CaO$_{2}$ (calcium peroxide) [Pna2$_{1}$], (001)-plane biaxial strain: -2%
functional: r2SCAN+D3(BJ)-ATM
remark: without LO-TO splitting
highest zone-center phonon: 896 cm-1

Pt$_{5}$S$_{3}$Se$_{5}$Te$_{2}$ [P3m1], at 4 GPa
functional: r2SCAN+D3(BJ)
remark: without LO-TO splitting
highest zone-center phonon: 316 cm-1

HfZr3W4N4 [I4mm]
functional: PBEsol
remark: without LO-TO splitting
highest zone-center phonon: 597 cm-1

EuGe2-type barium disilicide, applied [0001]–[1-100] shear of +1.8%
functional: HSE06
remark: without LO-TO splitting
highest zone-center phonon: 416 cm-1
expt.: BaSi2 (orthorhombic, Pnma): highest zone-centre phonon 486 cm⁻¹ (film, Raman microscopy)